Crystal & Space group & Case & Theory & Remark & Result & experiment \\
\hline
GaAl3N3As & Pm & +1.6% uniaxial strain along [100] & MS-PBEl & - & computed band gap 0.0 eV & - \\
trigonal Sr2CoZnO2Se2 & No. 156 & - & LDA & not the ground state & computed band gap 0.0 eV & - \\
orthorhombic Ga5P4As & No. 44 & constrained to the Al5P4As lattice & rMGGAC & - & computed lowest direct bandgap 2.247 eV & GaP0.8As0.2 (alloy, F-43m): smallest direct gap = 2.44 eV (polycrystal, 1e+17 carriers per cm³, 300 K, electroreflectance) \\
tetragonal CdY2Ag & No. 123 & - & HISS & - & computed band gap 0.0 eV & - \\
orthorhombic TiMnSn2O8 & No. 71 & - & PBEsol & - & formation energy per atom -2.0 eV atom⁻¹ & - \\
tetragonal Pt3Ni2Ag & No. 123 & - & PET-OMat-S (machine-learned potential) & without LO-TO splitting & highest-frequency Γ mode without LO–TO splitting 234 cm^-1 & - \\
CuPd2In3 & P4/mmm & - & r2SCAN+SOC & - & mean density of states in a window of roughly ±0.2 eV centred on E_F 0.311 states/eV per atom & - \\
GaAl4As3P2 & R3m & - & PET-OMAD-S (machine-learned potential) & without LO-TO splitting & highest-frequency Γ mode without LO–TO splitting 442 cm^-1 & - \\
rhombohedral CaZn3S2Se2 & No. 160 & - & MACE-MPA-0+D3(BJ) (machine-learned potential) & without LO-TO splitting & highest-frequency Γ mode without LO–TO splitting 324 cm^-1 & - \\
Lu2ScInO & P4/mmm & - & PBEsol & - & second-order elastic constant C33 163.9 GPa; second-order elastic constant C44 58.95 GPa; Poisson's ratio (Hill) 0.268; longitudinal sound speed in the polycrystalline material 4.303 km s⁻¹; aggregate shear-wave velocity V_S 2.424 km s⁻¹; θ_D from elastic constants 303.1 K & - \\
monoclinic Sr2HfSnO6 & No. 12 & - & PBEsol & without LO-TO splitting & highest-frequency Γ mode without LO–TO splitting 778 cm^-1 & - \\
hexagonal ScZr2Ge6 & No. 191 & - & PET-OMat-S (machine-learned potential) & - & min. optical phonon freq. at Γ (imag. as negative) -94.73 cm^-1 & - \\
trigonal InAlBAs3 & No. 156 & - & r2SCAN & - & min. optical phonon freq. at Γ (imag. as negative) 49.17 cm^-1 & - \\
trigonal In5AlN6 & No. 156 & - & PBEsol & - & V/N 15 Å³/atom & - \\
tetragonal BaSe3 & No. 113 & under an applied pressure of 0.5 GPa & PET-MAD-S 1.6 (machine-learned potential) & - & V/N 28 Å³/atom & BaSe3 (P-421m) at ambient pressure: volume = 28.15 Å³/atom (diffraction) \\
monoclinic Sn3Si4Ge2C3 & No. 8 & - & SevenNet-l3i5 (machine-learned potential) & - & V/N 18 Å³/atom & - \\